ordered Ga0.2Al0.8As (I-4) / r2SCAN+rVV10 / E_f: -0.57 eV/atom
CsVN2 (C2/c) / r2SCAN meta-GGA / E_f: -0.83 eV/atom
Mg2Hg2Te3I2 (P-3m1) / r2SCAN+rVV10 / E_f: -0.61 eV/atom
K5Sr2O2 (I-42m) / r2SCAN meta-GGA / E_f: -1.26 eV/atom
DyPaNi2B8 (I4/mmm) / r2SCAN meta-GGA / E_f: -0.64 eV/atom
Mg2Rh2B (I4/mmm) / DFT (PBEsol) / E_f: -0.49 eV/atom
Co3AlSi5 (Imm2) / r2SCAN meta-GGA / E_f: -0.38 eV/atom
Cs3K2BaNi6O12 (P-1) / r2SCAN+U / E_f: -1.35 eV/atom
Bi3TiO7 (C2221) / r2SCAN meta-GGA / E_f: -1.75 eV/atom
CoPtO3 (R-3) / r2SCAN meta-GGA / E_f: -0.83 eV/atom
MgSn4Se5 (I4/m) / r2SCAN+rVV10 / E_f: -0.62 eV/atom
Ca3NiN (Cmcm) / r2SCAN meta-GGA / E_f: -0.37 eV/atom
ordered Sn0.5Si0.5O2 (Cmcm) / r2SCAN meta-GGA / E_f: -2.33 eV/atom
HgZn2Sb3 (P21/c) / r2SCAN meta-GGA / E_f: -0.02 eV/atom
Li3PS4 (Pmn21) / r2SCAN+rVV10 / E_f: -1.08 eV/atom
InTaO2F4 (P21/c) / HSE06 hybrid DFT / E_f: -2.82 eV/atom
PbCuCrS3 (Pnma) / r2SCAN+rVV10 / E_f: -0.70 eV/atom
ordered ZnSnAs1.5P0.5 (C2) / r2SCAN+rVV10 / E_f: -0.25 eV/atom
Y4AlS3 (Pm-3m) / r2SCAN meta-GGA / E_f: -1.79 eV/atom
AlWO4 (C2/m) / r2SCAN+U+rVV10 / E_f: -2.69 eV/atom
Ta3Te2 (I4/mmm) / r2SCAN+rVV10 / E_f: -0.29 eV/atom
ordered Sr0.5Ca1.5Cd (P6/mmm) / r2SCAN meta-GGA / E_f: -0.14 eV/atom
CaCdSeS (R3m) / HSE06+D3 / E_f: -1.51 eV/atom
Pb3AuSbS5 (Cm) / rev-vdW-DF2 / E_f: -0.39 eV/atom
Ti2MoB (Cmcm) / r2SCAN meta-GGA / E_f: -0.43 eV/atom
In7GaP8 (F-43m) / r2SCAN+rVV10 / E_f: -0.36 eV/atom
ZrNb6S8 (P-6m2) / r2SCAN meta-GGA / E_f: -1.22 eV/atom
Ba3AuSn33 (R3m) / r2SCAN meta-GGA / E_f: -0.14 eV/atom
Ta2BBi (Cmcm) / r2SCAN meta-GGA / E_f: -0.29 eV/atom
CoNiP4 (P2/m) / r2SCAN meta-GGA / E_f: -0.46 eV/atom
Li3Ca4NbSi4 (P-43m) / r2SCAN meta-GGA / E_f: -0.27 eV/atom
moncheite (PtTe2) / r2SCAN+D4 / E_f: -0.43 eV/atom; vs observed: formation enthalpy = -81 kJ/mol (powder, 298.15 K, calorimetry)